Calculated properties

formula  space group  case  method  remark  result  observed
MnFe2CoNi2  P2/m  -  PET-OMat-S (machine-learned potential)  without LO-TO splitting  highest optical phonon frequency at Γ 282 cm⁻¹  -
ordered ScTa0.5Nb0.5O4  P2  -  MACE-MPA-0 (machine-learned potential)  -  bulk modulus 162 GPa  -
rock-salt TiC  Fm-3m  (001) surface, 8.6 Å film  PBE  -  work function Φ 4.42 eV  work function 3.8 eV ((001) face, experiment quoted from Oshima et al.)
HInO2 (100) surface  Pmn21  film thickness 16.7 Å  PBE  -  surface energy per unit area 1.10 J/m²  -
MnFe (110) surface  Pm-3m  film thickness 5.8 Å  LDA  doubtful  surface energy per unit area 3.32 J/m²  -
ordered Sn0.5Si0.5SSe  C2  Cl substitutional on Se (Cl_Se), with 25% chlorine  PBE  -  total magnetic moment per cell 1 Bohr magnetons; highest spin magnetic moment among all atomic sites 0.333 Bohr magnetons  -
ordered Sn0.25Si0.75  Fmm2  -  PW91  doubtful: it includes the strain energy of another functional's geometry  E_f 0.19 eV/atom  -
PtNiGe2  P21/m  (010) surface, 7.2 Å film  SevenNet-0 (machine-learned potential)  -  surface energy per unit area 0.90 J/m²  -